Relaxed structures from a DFT study of Mn on Hf's site in HfZrO4 (Cmmm)

They can include metastable forms and reference structures, such as a clean host or a free molecule. Learned potentials proposed many of the starting structures, and made any amorphous part.

A periodic cell (Hf11MnO48Zr12, charge +3), relaxed in r2SCAN with forces of up to 0.12 eV/Å left:
72
Lattice="6.855 -6.8707 0 -6.855 -6.8707 0 0 0 -9.7154" pbc="T T T"
O -4.824 -6.876 -9.71
O 4.906 -6.854 -9.708
O -1.331 -3.472 -9.706
O 1.356 -3.464 -9.712
Mn 6.618 -6.81 -9.649
O -0.021 -1.235 -8.474
O -0.024 -12.539 -8.376
Zr 0.004 -10.196 -8.105
O -3.397 -9.006 -8.096
O 3.414 -8.983 -8.121
O 0.006 -8.183 -8.113
Zr -3.502 -6.888 -8.13
O 0.007 -5.553 -8.075
O -3.407 -4.768 -8.082
O 3.439 -4.796 -8.107
Zr 0.021 -3.507 -8.111
Zr 3.284 -6.889 -8.04
O -1.316 -10.397 -6.501
O 1.338 -10.383 -6.5
Hf -3.414 -10.314 -6.481
O -4.846 -6.896 -6.503
O -2.111 -6.887 -6.472
Hf -0.071 -6.897 -6.451
O 4.789 -6.897 -6.542
Hf -3.415 -3.446 -6.479
O 1.345 -3.368 -6.494
O -1.321 -3.346 -6.504
O 2.061 -6.889 -6.444
Hf 6.839 -6.87 -6.385
Zr 0.014 -10.331 -4.852
O -3.39 -9.001 -4.858
O 3.414 -8.985 -4.856
O -0.025 -8.224 -4.854
Zr -3.431 -6.884 -4.856
Zr 3.471 -6.883 -4.857
O -0.027 -5.553 -4.867
O -3.399 -4.765 -4.864
O 3.419 -4.781 -4.866
Zr 0.007 -3.472 -4.859
O -0.034 -12.478 -4.847
O -0.032 -1.308 -4.841
Hf -0.072 -6.862 -3.256
O 2.062 -6.883 -3.273
O -1.319 -10.407 -3.21
O 1.342 -10.385 -3.213
O -4.837 -6.873 -3.225
O -2.113 -6.883 -3.243
O 4.778 -6.868 -3.185
Hf -3.414 -3.453 -3.238
Hf 3.437 -3.453 -3.238
O -1.323 -3.369 -3.23
O 1.345 -3.383 -3.238
Hf -0.015 -0.101 -3.184
Zr 3.292 -6.881 -1.684
Zr 0.005 -10.208 -1.613
O -3.406 -9.005 -1.627
O 3.427 -8.98 -1.598
O 0.009 -8.187 -1.61
Zr -3.514 -6.887 -1.589
O 0.002 -5.544 -1.64
O -3.407 -4.769 -1.63
O 3.427 -4.791 -1.61
Zr 0.013 -3.418 -1.602
O -0.038 -1.269 -1.44
O -0.015 -12.593 -1.279
O 1.345 -10.359 0
Hf -3.418 -10.313 -0.003
O -1.327 -10.329 -0.004
O -2.105 -6.87 -0.002
O 2.072 -6.871 -0.002
Hf -0.059 -6.807 -0.016
Hf -3.41 -3.479 -0.002

A periodic cell (Hf11MnO48Zr12, charge +3), relaxed in r2SCAN with forces of up to 0.19 eV/Å left:
72
Lattice="6.855 -6.8707 0 -6.855 -6.8707 0 0 0 -9.7154" pbc="T T T"
O 1.344 -10.319 -9.714
O 0.001 -12.518 -8.37
O 0.001 -1.226 -8.367
Zr 0.001 -10.256 -8.107
O -3.416 -8.98 -8.1
O 3.418 -8.98 -8.1
O 0 -8.196 -8.099
Zr -3.432 -6.872 -8.096
Zr 3.435 -6.872 -8.096
O 0 -5.546 -8.096
O -3.416 -4.765 -8.099
O 3.419 -4.765 -8.099
Zr 0.001 -3.483 -8.107
O -1.333 -10.383 -6.493
O 1.333 -10.384 -6.494
O -4.809 -6.872 -6.505
O -2.093 -6.872 -6.482
Hf 0 -6.872 -6.465
O 2.094 -6.872 -6.48
O 4.811 -6.872 -6.505
Hf -3.427 -3.438 -6.479
O -1.334 -3.36 -6.493
O 1.333 -3.36 -6.494
Hf 3.428 -3.436 -6.479
Hf 0.001 -0.003 -6.468
O 0.001 -12.461 -4.858
Zr 0.001 -10.311 -4.858
O -3.397 -8.981 -4.858
O 3.399 -8.981 -4.859
O 0.001 -8.205 -4.858
Zr -3.427 -6.872 -4.858
Zr 3.429 -6.872 -4.858
O 0.001 -5.54 -4.858
O -3.397 -4.763 -4.858
O 3.399 -4.764 -4.859
Zr 0.001 -3.436 -4.858
O 0.001 -1.284 -4.858
Hf 0.001 -6.872 -3.251
O -1.331 -10.384 -3.222
O 1.335 -10.383 -3.223
O -4.81 -6.873 -3.212
O -2.092 -6.872 -3.236
O 2.094 -6.872 -3.234
O 4.811 -6.872 -3.211
Hf -3.426 -3.436 -3.237
O -1.331 -3.36 -3.222
O 1.336 -3.361 -3.223
Hf 3.429 -3.438 -3.237
Hf 0 -0.004 -3.247
Zr 0.001 -10.256 -1.609
O -3.417 -8.98 -1.616
O 3.417 -8.98 -1.616
O 0.002 -8.196 -1.618
Zr -3.434 -6.872 -1.62
Zr 3.433 -6.872 -1.621
O 0.002 -5.546 -1.62
O -3.417 -4.765 -1.617
O 3.418 -4.765 -1.617
Zr 0 -3.483 -1.609
O 0.001 -12.518 -1.346
O 0.001 -1.227 -1.349
Mn 0 -13.739 0
O -1.342 -10.319 -0.002
O -4.913 -6.872 0
O -2.101 -6.871 -0.001
Hf 0.001 -6.868 -0.001
O 2.102 -6.871 0.001
O 4.915 -6.872 0
Hf -3.426 -3.438 -0.001
O -1.342 -3.428 -0.001
O 1.344 -3.428 0.001
Hf 3.428 -3.438 -0.001

A periodic cell (Hf23MnO96Zr24, charge +1, atomic moments summing to 3.8 μB), relaxed in r2SCAN:
144
Lattice="-13.71 0 0 -6.855 -6.8707 9.7154 -6.855 6.8707 9.7154" pbc="T T T"
O -11.75 0.001 0
O -8.971 -0.001 0
Hf -6.855 0 0
O -4.739 0.001 0.001
O -1.96 -0.001 0
Mn 0 0.001 0
Zr -10.324 0 1.614
Zr -3.386 0 1.614
O -15.779 0 3.234
Hf -13.709 -0.001 3.173
O -11.641 0.001 3.234
O -8.947 0 3.216
Hf -6.855 0 3.234
O -4.763 0.001 3.216
Zr -13.71 -3.428 4.848
O -13.709 -1.316 4.811
O -13.711 1.317 4.811
Zr -13.71 3.428 4.848
Zr -6.855 -3.442 4.867
O -10.274 -2.113 4.86
O -3.438 -2.113 4.86
O -6.854 -1.325 4.858
Zr -10.272 0 4.853
Zr -3.438 0 4.852
O -6.856 1.326 4.859
O -10.272 2.113 4.859
O -3.437 2.113 4.859
Zr -6.855 3.443 4.867
Hf -13.71 0 6.447
O -8.199 -3.465 6.492
O -5.51 -3.467 6.492
Hf -17.135 -3.438 6.478
O -15.055 -3.43 6.471
O -12.365 -3.432 6.471
Hf -10.285 -3.438 6.478
O -15.791 0 6.464
O -11.629 0.001 6.464
O -8.937 0 6.476
Hf -6.855 0 6.482
O -4.773 0.001 6.476
Hf -17.135 3.438 6.478
O -15.055 3.432 6.471
O -12.365 3.43 6.471
Hf -10.285 3.438 6.478
O -8.2 3.467 6.492
O -5.51 3.466 6.492
O -13.711 -5.547 8.102
O -17.141 -4.76 8.102
O -10.277 -4.759 8.102
Zr -6.855 -3.454 8.111
Zr -13.71 -3.429 8.093
O -17.132 -2.112 8.092
O -10.289 -2.112 8.092
O -13.709 -1.317 8.082
O -6.854 -1.331 8.097
Zr -17.132 0 8.095
Zr -10.288 0 8.095
O -13.711 1.318 8.082
O -6.856 1.331 8.097
O -17.131 2.113 8.091
O -10.288 2.113 8.091
Zr -13.71 3.429 8.094
Zr -6.855 3.455 8.112
O -17.143 4.76 8.102
O -10.279 4.76 8.102
O -13.709 5.547 8.101
O -6.856 -5.598 8.233
O -6.854 5.597 8.23
O -19.215 -3.411 9.716
Hf -17.133 -3.428 9.716
O -15.055 -3.427 9.715
O -12.365 -3.429 9.716
Hf -10.286 -3.428 9.715
O -8.205 -3.409 9.716
O -18.48 0.001 9.716
O -15.789 -0.001 9.716
Hf -13.71 0 9.716
O -11.631 0.001 9.716
O -8.94 0 9.716
Hf -6.855 0.001 9.716
O -19.215 3.41 9.715
Hf -17.134 3.429 9.716
O -15.055 3.429 9.716
O -12.365 3.428 9.716
Hf -10.287 3.429 9.715
O -8.205 3.411 9.716
O -20.566 -5.598 11.199
O -20.564 5.598 11.199
O -13.711 -5.547 11.33
O -17.141 -4.759 11.329
O -10.278 -4.76 11.329
Zr -20.565 -3.453 11.319
Zr -13.71 -3.429 11.337
O -17.132 -2.112 11.34
O -10.289 -2.112 11.34
O -20.564 -1.331 11.334
O -13.709 -1.317 11.349
Zr -17.132 0.001 11.336
Zr -10.288 0 11.336
O -20.566 1.331 11.335
O -13.711 1.318 11.349
O -17.131 2.112 11.339
O -10.288 2.113 11.339
Zr -13.71 3.429 11.338
Zr -20.565 3.455 11.32
O -17.143 4.76 11.329
O -10.279 4.76 11.329
O -13.71 5.547 11.329
O -21.91 -3.466 12.939
O -19.22 -3.467 12.938
Hf -20.565 0.001 12.949
O -21.91 3.467 12.939
O -19.22 3.465 12.939
Hf -17.135 -3.438 12.953
O -15.055 -3.43 12.96
O -12.365 -3.431 12.96
Hf -10.285 -3.438 12.953
O -22.647 0 12.955
O -18.483 0.001 12.955
O -15.791 -0.001 12.967
Hf -13.71 0.001 12.984
O -11.629 0.001 12.967
Hf -17.135 3.438 12.954
O -15.055 3.432 12.961
O -12.365 3.431 12.96
Hf -10.285 3.438 12.953
O -23.983 -2.112 14.572
O -17.148 -2.113 14.572
O -20.564 -1.326 14.572
O -13.709 -1.317 14.62
Zr -23.982 0 14.579
Zr -17.148 0.001 14.579
O -20.566 1.325 14.573
O -13.711 1.317 14.62
O -23.982 2.113 14.571
O -17.146 2.113 14.572
O -22.657 -0.001 16.215
Hf -20.565 0 16.197
O -18.473 0.001 16.215
O -15.779 0 16.197
O -11.641 0.001 16.197
Hf -13.711 0 16.258
Zr -24.034 0 17.817
Zr -17.096 0.001 17.817

A periodic cell (Hf23MnO96Zr24, charge -1, atomic moments summing to 3.9 μB), relaxed in r2SCAN:
144
Lattice="-13.71 0 0 -6.855 -6.8707 9.7154 -6.855 6.8707 9.7154" pbc="T T T"
O -11.567 0 0
O -8.921 0 0
Hf -6.855 0 0
O -4.789 0 0
O -2.142 0 0
Mn 0 0 0
Zr -10.309 0 1.591
Zr -3.401 0 1.59
O -15.789 -0.002 3.234
Hf -13.71 0.003 3.158
O -11.631 -0.001 3.233
O -8.932 -0.001 3.244
Hf -6.855 -0.001 3.242
O -4.778 0 3.244
Zr -13.71 -3.425 4.848
O -13.71 -1.318 4.828
Zr -10.275 0 4.841
Zr -3.435 0 4.842
O -13.71 1.32 4.827
Zr -13.71 3.428 4.849
O -10.277 -2.114 4.858
O -3.434 -2.114 4.858
O -6.855 -1.329 4.866
O -6.855 1.326 4.866
O -10.278 2.114 4.857
O -3.432 2.114 4.857
Zr -6.855 3.442 4.866
Hf -13.71 0.001 6.445
O -8.2 -3.456 6.491
O -5.51 -3.456 6.491
Hf -17.135 -3.437 6.479
O -15.055 -3.426 6.471
O -12.365 -3.426 6.471
Hf -10.284 -3.437 6.479
O -15.791 0 6.47
O -11.629 0 6.47
O -8.939 -0.001 6.478
Hf -6.855 -0.002 6.489
O -4.771 0 6.478
Hf -17.136 3.436 6.479
O -15.054 3.427 6.471
O -12.366 3.426 6.471
Hf -10.284 3.436 6.479
O -8.201 3.449 6.488
O -5.509 3.449 6.488
O -13.71 -5.542 8.094
O -17.125 -4.751 8.095
O -10.295 -4.751 8.095
Zr -6.855 -3.472 8.114
Zr -13.71 -3.431 8.093
O -17.131 -2.11 8.094
O -10.289 -2.11 8.094
O -13.71 -1.319 8.087
O -6.855 -1.332 8.099
Zr -17.134 0 8.093
Zr -10.286 0 8.093
O -13.71 1.319 8.087
O -6.855 1.328 8.098
O -17.131 2.11 8.094
O -10.289 2.11 8.095
Zr -13.71 3.432 8.094
Zr -6.855 3.47 8.111
O -17.126 4.751 8.095
O -10.295 4.751 8.095
O -13.71 5.543 8.093
O -6.855 -5.58 8.186
O -6.854 5.568 8.169
O -19.211 -3.417 9.716
Hf -17.134 -3.437 9.716
O -15.053 -3.425 9.715
O -12.367 -3.425 9.716
Hf -10.286 -3.437 9.716
O -8.209 -3.417 9.716
O -18.48 0 9.716
O -15.788 0 9.716
Hf -13.71 0 9.716
O -11.632 0 9.716
O -8.94 0 9.716
Hf -6.855 0 9.716
O -19.21 3.417 9.715
Hf -17.134 3.436 9.715
O -15.053 3.425 9.716
O -12.367 3.425 9.716
Hf -10.286 3.437 9.715
O -8.209 3.417 9.715
O -20.565 5.58 11.245
O -20.565 -5.568 11.263
O -13.71 -5.543 11.338
O -17.125 -4.751 11.336
O -10.294 -4.751 11.337
Zr -20.565 -3.47 11.32
Zr -13.71 -3.432 11.338
O -17.131 -2.11 11.336
O -10.289 -2.11 11.336
O -20.565 -1.328 11.333
O -13.71 -1.319 11.344
Zr -17.134 0 11.338
Zr -10.285 0 11.338
O -20.565 1.332 11.332
O -13.71 1.318 11.344
O -17.131 2.11 11.337
O -10.289 2.11 11.337
Zr -13.71 3.431 11.338
Zr -20.565 3.472 11.317
O -17.125 4.751 11.336
O -10.295 4.751 11.336
O -13.71 5.542 11.337
O -21.911 -3.449 12.943
O -19.219 -3.449 12.943
Hf -20.565 0.002 12.942
O -21.91 3.456 12.94
O -19.22 3.455 12.94
Hf -17.136 -3.436 12.952
O -15.054 -3.427 12.96
O -12.366 -3.427 12.96
Hf -10.284 -3.436 12.952
O -22.649 0 12.953
O -18.481 0.001 12.953
O -15.791 0 12.961
Hf -13.71 -0.001 12.986
O -11.629 0 12.961
Hf -17.135 3.437 12.952
O -15.055 3.426 12.96
O -12.365 3.426 12.961
Hf -10.284 3.437 12.952
O -23.988 -2.114 14.574
O -17.142 -2.114 14.574
O -20.565 -1.326 14.565
O -13.71 -1.32 14.604
Zr -23.985 0 14.59
Zr -17.145 0 14.589
O -20.565 1.329 14.565
O -13.71 1.318 14.604
O -23.986 2.114 14.573
O -17.143 2.114 14.573
Zr -13.71 3.425 14.583
O -22.642 0 16.187
Hf -20.565 0.001 16.189
O -18.488 0.001 16.187
O -15.789 0.001 16.198
O -11.631 0.002 16.197
Hf -13.71 -0.003 16.273
Zr -24.019 0 17.84
Zr -17.111 0 17.841

A periodic cell (Hf23MnO96Zr24, charge -2, atomic moments summing to 4.8 μB), relaxed in r2SCAN with forces of up to 0.11 eV/Å left:
144
Lattice="-13.71 0 0 -6.855 -6.8707 9.7154 -6.855 6.8707 9.7154" pbc="T T T"
O -11.583 0 0
O -8.93 0 0
Hf -6.855 0 0
O -4.78 0 0
O -2.127 0 0
Mn 0 0 0
Zr -10.326 0 1.593
Zr -3.384 0 1.594
Hf -13.71 0 3.188
O -8.934 0 3.237
Hf -6.855 0 3.242
O -4.776 0 3.236
O -15.798 0 3.25
O -11.622 0 3.25
Zr -10.271 0 4.84
Zr -3.439 0 4.84
Zr -13.71 -3.433 4.852
Zr -6.855 -3.438 4.863
O -17.131 -2.114 4.854
O -10.289 -2.114 4.854
O -13.71 -1.332 4.873
O -6.855 -1.321 4.855
O -13.71 1.332 4.873
O -6.855 1.321 4.855
O -17.13 2.114 4.854
O -10.289 2.114 4.854
Zr -6.855 3.438 4.863
Hf -17.14 -3.433 6.477
O -15.056 -3.438 6.481
O -12.364 -3.438 6.481
Hf -10.28 -3.433 6.477
O -8.21 -3.403 6.465
O -5.5 -3.403 6.465
O -15.796 0 6.476
Hf -13.71 0 6.455
O -11.624 0 6.476
O -8.94 0 6.479
Hf -6.855 0 6.497
O -4.77 0 6.479
Hf -17.14 3.433 6.477
O -15.056 3.438 6.481
O -12.364 3.438 6.481
Hf -10.28 3.433 6.477
O -8.21 3.403 6.465
O -5.5 3.403 6.465
O -6.855 -5.49 7.99
O -6.855 5.49 7.989
O -13.71 -5.544 8.098
O -17.14 -4.751 8.092
O -10.279 -4.751 8.093
Zr -6.855 -3.481 8.098
Zr -13.71 -3.436 8.096
O -17.131 -2.111 8.099
O -10.289 -2.111 8.099
O -13.71 -1.322 8.097
O -6.855 -1.321 8.096
Zr -17.138 0 8.095
Zr -10.282 0 8.095
O -13.71 1.322 8.097
O -6.855 1.321 8.096
O -17.131 2.111 8.099
O -10.289 2.111 8.099
Zr -13.71 3.437 8.096
Zr -6.855 3.481 8.098
O -17.141 4.751 8.092
O -10.28 4.751 8.092
O -13.71 5.545 8.098
O -19.214 -3.429 9.716
Hf -17.143 -3.441 9.716
O -15.057 -3.436 9.715
O -12.363 -3.436 9.716
Hf -10.277 -3.441 9.716
O -8.206 -3.428 9.715
O -18.479 0 9.716
O -15.789 0 9.716
Hf -13.71 0 9.716
O -11.631 0 9.716
O -8.941 0 9.716
Hf -6.855 0 9.715
O -19.214 3.429 9.716
Hf -17.143 3.441 9.715
O -15.057 3.436 9.715
O -12.363 3.436 9.716
Hf -10.277 3.441 9.716
O -8.206 3.429 9.715
O -13.71 -5.544 11.333
O -17.14 -4.751 11.339
O -10.279 -4.751 11.339
Zr -20.565 -3.481 11.333
Zr -13.71 -3.436 11.335
O -17.131 -2.11 11.332
O -10.289 -2.11 11.332
O -20.565 -1.321 11.335
O -13.71 -1.322 11.334
Zr -17.138 0 11.336
Zr -10.282 0 11.336
O -20.565 1.321 11.335
O -13.71 1.322 11.334
O -17.131 2.111 11.332
O -10.289 2.111 11.332
Zr -13.71 3.437 11.335
Zr -20.565 3.481 11.333
O -17.14 4.751 11.339
O -10.28 4.751 11.339
O -13.71 5.544 11.333
O -20.565 -5.49 11.442
O -20.565 5.49 11.441
Hf -20.565 0 12.935
O -21.92 -3.403 12.966
O -19.21 -3.403 12.966
Hf -17.14 -3.433 12.954
O -15.056 -3.438 12.95
O -12.364 -3.438 12.95
Hf -10.28 -3.433 12.954
O -22.65 0 12.952
O -18.48 0 12.952
O -15.796 0 12.955
Hf -13.71 0 12.976
O -11.624 0 12.955
O -21.92 3.404 12.966
O -19.21 3.403 12.966
Hf -17.14 3.433 12.954
O -15.056 3.438 12.95
O -12.364 3.438 12.951
Hf -10.28 3.433 12.954
Zr -20.565 -3.438 14.568
O -17.131 -2.113 14.577
O -10.29 -2.113 14.577
O -20.565 -1.321 14.576
O -13.71 -1.332 14.558
Zr -23.981 0 14.591
Zr -17.149 0 14.591
O -20.565 1.321 14.576
O -13.71 1.332 14.558
O -17.131 2.114 14.577
O -10.289 2.114 14.577
O -22.644 0 16.195
Hf -20.565 0 16.189
O -18.486 0 16.195
O -15.798 0 16.181
Hf -13.71 0 16.243
O -11.622 0 16.181
Zr -24.036 0 17.837
Zr -17.094 0 17.837

A periodic cell (Hf23MnO96Zr24, atomic moments summing to 2.9 μB), relaxed in r2SCAN:
144
Lattice="-13.71 0 0 -6.855 -6.8707 9.7154 -6.855 6.8707 9.7154" pbc="T T T"
O -11.74 0.001 0
O -8.97 0 0
Hf -6.855 0 0
O -4.74 0 0
O -1.969 0 0
Mn 0 0.002 0
Zr -10.331 0 1.607
Zr -3.379 0 1.608
O -15.781 0 3.235
Hf -13.71 0 3.167
O -11.639 0 3.235
O -8.946 0 3.216
Hf -6.855 0 3.236
O -4.763 0 3.216
Zr -13.71 -3.427 4.848
O -13.71 -1.316 4.811
O -13.71 1.317 4.811
Zr -13.71 3.427 4.848
O -10.272 -2.113 4.859
O -3.438 -2.113 4.859
O -6.855 -1.326 4.859
Zr -10.271 0 4.85
Zr -3.439 0 4.85
O -6.855 1.326 4.859
O -10.272 2.113 4.859
O -3.438 2.113 4.859
Hf -13.71 0 6.444
O -8.2 -3.464 6.491
O -5.51 -3.464 6.491
Hf -17.135 -3.438 6.478
O -15.054 -3.431 6.471
O -12.366 -3.431 6.471
Hf -10.285 -3.438 6.478
O -15.791 0 6.464
O -11.629 0 6.463
O -8.937 0 6.476
Hf -6.855 0 6.484
O -4.773 0 6.476
Hf -17.135 3.438 6.478
O -15.054 3.431 6.471
O -12.366 3.431 6.471
Hf -10.285 3.438 6.478
O -8.2 3.464 6.49
O -5.51 3.464 6.491
O -13.71 -5.547 8.101
O -17.141 -4.757 8.1
O -10.279 -4.757 8.1
Zr -6.855 -3.459 8.112
Zr -13.71 -3.428 8.093
O -17.131 -2.112 8.092
O -10.289 -2.112 8.092
O -13.71 -1.317 8.083
O -6.855 -1.33 8.097
Zr -17.131 0 8.093
Zr -10.289 0 8.093
O -13.71 1.318 8.083
O -6.855 1.33 8.097
O -17.13 2.112 8.092
O -10.289 2.112 8.092
Zr -13.71 3.429 8.093
Zr -6.855 3.46 8.112
O -17.141 4.757 8.1
O -10.279 4.757 8.1
O -13.71 5.548 8.101
O -6.855 -5.596 8.228
O -6.855 5.596 8.226
O -19.215 -3.408 9.716
Hf -17.135 -3.43 9.716
O -15.054 -3.428 9.715
O -12.366 -3.429 9.716
Hf -10.285 -3.43 9.715
O -8.205 -3.408 9.715
O -18.478 0 9.715
O -15.789 0 9.716
Hf -13.71 0 9.716
O -11.631 0 9.715
O -8.941 0 9.716
Hf -6.855 0.001 9.715
O -19.215 3.409 9.716
Hf -17.135 3.431 9.716
O -15.054 3.429 9.715
O -12.366 3.429 9.716
Hf -10.285 3.431 9.716
O -8.204 3.409 9.715
O -20.565 -5.596 11.203
O -20.565 5.596 11.204
O -13.71 -5.547 11.33
O -17.141 -4.757 11.331
O -10.279 -4.757 11.331
Zr -20.565 -3.459 11.319
Zr -13.71 -3.429 11.338
O -17.131 -2.112 11.339
O -10.29 -2.112 11.339
O -20.565 -1.33 11.334
O -13.71 -1.317 11.348
Zr -17.131 0 11.338
Zr -10.289 0 11.338
O -20.565 1.33 11.335
O -13.71 1.318 11.348
O -17.13 2.112 11.339
O -10.289 2.112 11.339
Zr -13.71 3.429 11.338
Zr -20.565 3.46 11.319
O -17.141 4.757 11.331
O -10.279 4.757 11.331
O -13.71 5.548 11.33
O -21.91 -3.464 12.94
O -19.22 -3.464 12.94
Hf -20.565 0 12.947
O -21.91 3.464 12.941
O -19.22 3.464 12.941
Hf -17.135 -3.437 12.953
O -15.054 -3.431 12.96
O -12.366 -3.431 12.96
Hf -10.285 -3.438 12.953
O -22.647 0 12.955
O -18.483 0 12.955
O -15.791 0 12.968
Hf -13.71 0 12.987
O -11.629 0 12.967
Hf -17.135 3.438 12.953
O -15.054 3.431 12.96
O -12.366 3.431 12.96
Hf -10.285 3.438 12.953
Zr -13.71 -3.427 14.583
O -23.982 -2.113 14.572
O -17.148 -2.113 14.572
O -20.565 -1.326 14.572
O -13.71 -1.316 14.62
Zr -23.981 0 14.581
Zr -17.149 0 14.581
O -20.565 1.326 14.572
O -13.71 1.317 14.62
O -23.982 2.113 14.572
O -17.148 2.113 14.572
Zr -13.71 3.427 14.583
O -22.656 0 16.215
Hf -20.565 0 16.195
O -18.474 0 16.215
O -15.781 0 16.196
O -11.639 0.001 16.196
Hf -13.71 0 16.265
Zr -24.041 0 17.824
Zr -17.089 0 17.824

A periodic cell (Hf11MnO48Zr12, charge +3), relaxed in HSE06 with forces of up to 0.24 eV/Å left:
72
Lattice="6.855 -6.8707 0 -6.855 -6.8707 0 0 0 -9.7154" pbc="T T T"
Hf -0.048 -6.866 -9.704
O -0.048 -12.556 -8.391
O -0.047 -1.191 -8.386
Zr 0.017 -10.254 -8.124
O -3.397 -8.985 -8.098
O 3.435 -8.953 -8.12
O 0.015 -8.203 -8.098
Zr -3.499 -6.87 -8.146
O 0.015 -5.535 -8.096
O -3.397 -4.756 -8.097
O 3.435 -4.788 -8.119
Zr 0.018 -3.479 -8.125
Zr 3.271 -6.87 -8.02
Hf 6.845 -6.876 -6.573
O -1.298 -10.392 -6.51
O 1.334 -10.379 -6.505
Hf -3.407 -10.306 -6.489
O -4.823 -6.87 -6.51
O -2.118 -6.87 -6.465
Hf -0.078 -6.87 -6.466
O 4.767 -6.87 -6.541
Hf -3.406 -3.435 -6.49
O 1.334 -3.361 -6.504
O -1.298 -3.348 -6.509
O 2.072 -6.87 -6.439
O -0.029 -12.46 -4.899
Zr 0.019 -10.303 -4.873
O -3.391 -8.98 -4.864
O 3.424 -8.962 -4.864
O -0.022 -8.218 -4.868
Zr -3.436 -6.87 -4.87
Zr 3.484 -6.87 -4.868
O -0.023 -5.524 -4.867
O -3.391 -4.76 -4.864
O 3.424 -4.778 -4.864
Zr 0.019 -3.44 -4.873
O -0.029 -1.282 -4.898
Hf 6.839 -6.871 -3.387
O -2.117 -6.871 -3.266
Hf -0.08 -6.871 -3.287
O 2.074 -6.87 -3.291
O -1.291 -10.406 -3.218
O 1.334 -10.385 -3.229
Hf -3.403 -10.306 -3.243
O -4.849 -6.871 -3.206
O 4.789 -6.871 -3.176
Hf -3.403 -3.434 -3.243
O 1.334 -3.355 -3.229
O -1.291 -3.333 -3.218
Zr 3.265 -6.87 -1.702
Zr 0.027 -10.183 -1.615
O -3.392 -8.984 -1.637
O 3.428 -8.951 -1.614
O 0.022 -8.184 -1.636
Zr -3.496 -6.87 -1.583
O 0.022 -5.555 -1.638
O -3.393 -4.757 -1.637
O 3.429 -4.79 -1.615
Zr 0.027 -3.554 -1.615
O -0.034 -12.536 -1.184
O -0.036 -1.206 -1.178
Hf -3.408 -10.293 -0.009
O -1.307 -10.296 -0.02
O 1.344 -10.307 -0.011
O -4.745 -6.869 -0.01
O -2.083 -6.87 -0.009
O 2.099 -6.87 -0.007
O 4.897 -6.868 -0.01
Mn 6.554 -6.866 -0.043
Hf -3.408 -3.449 -0.009
O -1.308 -3.447 -0.02
O 1.344 -3.438 -0.012

A periodic cell (Hf11MnO48Zr12, charge +3, net moment 2 μB), relaxed in HSE06 with forces of up to 0.21 eV/Å left:
72
Lattice="6.855 -6.8707 0 -6.855 -6.8707 0 0 0 -9.7154" pbc="T T T"
O 2.121 -6.859 -9.714
Hf -0.023 -6.833 -9.7
O 4.994 -6.835 -9.68
Mn -0.001 -0.072 -9.662
O -0.051 -12.501 -8.312
O 0.012 -1.273 -8.257
Zr -0.008 -10.183 -8.119
O -3.44 -8.964 -8.109
O 3.427 -8.963 -8.111
O -0.005 -8.171 -8.104
Zr -3.478 -6.867 -8.098
Zr 3.41 -6.865 -8.068
O -0.004 -5.528 -8.099
O -3.433 -4.768 -8.107
O 3.426 -4.767 -8.107
Zr 0.001 -3.438 -8.131
O 1.316 -10.352 -6.516
O -1.324 -10.343 -6.511
O -2.125 -6.862 -6.496
O 2.097 -6.86 -6.484
O 4.784 -6.867 -6.487
O -4.815 -6.848 -6.498
Hf -0.027 -6.842 -6.473
Hf -3.425 -3.434 -6.489
O -1.321 -3.376 -6.499
O 1.316 -3.385 -6.495
Hf 3.423 -3.43 -6.488
Hf -0.017 -0.121 -6.511
O -0.013 -12.452 -4.921
Zr 0 -10.322 -4.881
O -3.42 -8.963 -4.864
O 3.405 -8.963 -4.864
O -0.009 -8.218 -4.883
Zr -3.435 -6.859 -4.871
Zr 3.422 -6.862 -4.864
O -0.013 -5.546 -4.851
O -3.415 -4.76 -4.858
O 3.41 -4.764 -4.86
Zr -0.001 -3.468 -4.87
O -0.01 -1.325 -4.872
Hf -0.012 -13.711 -3.391
Hf -0.029 -6.914 -3.281
O -1.314 -10.373 -3.226
O 1.314 -10.363 -3.225
Hf -3.426 -10.292 -3.244
Hf 3.43 -10.294 -3.241
O -4.83 -6.862 -3.207
O -2.12 -6.878 -3.241
O 2.099 -6.878 -3.227
O 4.806 -6.864 -3.198
O -1.32 -3.381 -3.227
O 1.319 -3.392 -3.229
Zr -0.001 -10.173 -1.614
O -3.43 -8.962 -1.623
O 3.438 -8.954 -1.611
O -0.005 -8.179 -1.612
Zr -3.449 -6.861 -1.627
Zr 3.388 -6.854 -1.642
O -0.005 -5.59 -1.646
O -3.431 -4.764 -1.63
O 3.432 -4.767 -1.623
Zr -0.001 -3.598 -1.629
O -0.002 -12.517 -1.423
O 0.008 -1.291 -1.421
O -1.329 -10.301 -0.014
O 1.322 -10.31 -0.011
O -4.94 -6.852 -0.027
O -2.132 -6.859 -0.001
O -1.326 -3.451 -0.031
O 1.324 -3.457 -0.034
Hf -3.426 -3.437 -0.006
Hf 3.422 -3.431 -0.006
